Formula & Symmetry & Case & Functional & Volume per atom [Å³/atom] & experiment \\
\hline
hexagonal ordered Si0.5Sn0.5 & P-6m2, hexagonal & - & PBEsol & 26.8 & - \\
trigonal Ta2NbC3 & P-3m1, trigonal & - & PBE & 11.1 & - \\
matlockite-type CaFCl & - & - & r2SCAN & 17.2 & volume 17.23 Å³/atom (diffraction) \\
rhombohedral CaCN2 & R-3m, rhombohedral & (0001) biaxial strain, ε = -0.8% & PBEsol & 14.1 & unstrained CaCN2 (R-3m): volume 14.54 Å³/atom (diffraction) \\
C54-TiSi2 & - & (001) biaxial strain, ε = -1% & r2SCAN & 13.7 & unstrained TiSi2 (Fddd): volume 14.14 Å³/atom (diffraction) \\
2H-SnS2 & P-3m1, trigonal & (0001) biaxial strain, ε = -1% & PET-OMat-S+D3(BJ) (machine-learned potential) & 22.3 & - \\
zinc-blende AlAs & F-43m & -1% biaxial strain in the (111) plane & GFN1-xTB (tight binding) & 21.4 & unstrained AlAs (F-43m): volume 22.67 Å³/atom (diffraction) \\
trigonal Al3Pt2 & P-3m1, trigonal & uniaxial [0001] strain of +0.5% & r2SCAN & 16.0 & - \\
tetragonal AlTa2Ti & P4/mmm, tetragonal & - & AM05 & 16.6 & - \\
Ti2InC & P63/mmc & - & r2SCAN & 15.0 & - \\
trigonal TaTi2C3 & P-3m1, trigonal & - & PBEsol & 10.3 & - \\
half-Heusler SnNiHf & - & - & LDA & 17.8 & volume 18.76 Å³/atom (diffraction) \\